thortveitite-type Ge2In2O7 | PBEsol | V/N 13.0 Å^3/atom; vs measured: volume 12.54 Å³/atom (diffraction)
orthorhombic MoP2 (space group Cmc21, No. 36), external pressure of 3 GPa | PBEsol | V/N 14.1 Å^3/atom
orthorhombic Ni5Pd5Ta2 (space group Pmmm, No. 47), -3% axial strain in the [010] direction | BEEF-vdW | V/N 13.9 Å^3/atom
PbSi5C3Ge3 (space group P3m1) | PET-MAD-S 1.6 (machine-learned potential) | V/N 15.8 Å^3/atom
orthorhombic B4FePd3 (space group Pmm2, No. 25) | MACE-MPA-0 (machine-learned potential) | V/N 9.9 Å^3/atom
Ar (space group R-3m) | rVV10 (remark: doubtful: two programs disagree under rVV10) | V/N 34.6 Å^3/atom
wurtzite AlAs, -2% axial strain in the [0001] direction | rVV10 | V/N 23.6 Å^3/atom; vs measured: unstrained AlAs (F-43m): volume 22.67 Å³/atom (diffraction)
PdCo3SiGe3 (space group Cm), -1.6% biaxial strain in the (100) plane | MACE-MPA-0 (machine-learned potential) | V/N 13.6 Å^3/atom
hexagonal HfSi (space group P63/mmc, No. 194) | LDA | V/N 22.7 Å^3/atom; vs measured: HfSi (Pnma): volume 16.97 Å³/atom (diffraction)
hexagonal GeNi3SiTi (space group P-6m2, No. 187), external pressure of 6 GPa | r²SCAN | V/N 12.0 Å^3/atom
trigonal Mo4Ni3Rh3 (space group P3m1, No. 156) | MACE-MPA-0 (machine-learned potential) | V/N 14.0 Å^3/atom
orthorhombic CeCuHf2N4 (space group Cmcm, No. 63), (001) plane strained biaxially by +2.4% | PBEsol | V/N 12.4 Å^3/atom
C3H6N10O3 (space group P1), at 2 GPa | r2SCAN+D3(BJ) | V/N 8.5 Å^3/atom; vs measured: C3H6N10O3 (P1) at ambient pressure: volume 9.53 Å³/atom (296 K, diffraction)
Fe2Co2Ni3 (space group Cmmm) | r²SCAN | V/N 11.0 Å^3/atom
monoclinic Al2Te5 (space group C2/m, No. 12) | r²SCAN | V/N 31.6 Å^3/atom
cubic O6Pb2SnTi (space group Fm-3m, No. 225) | LDA | V/N 12.4 Å^3/atom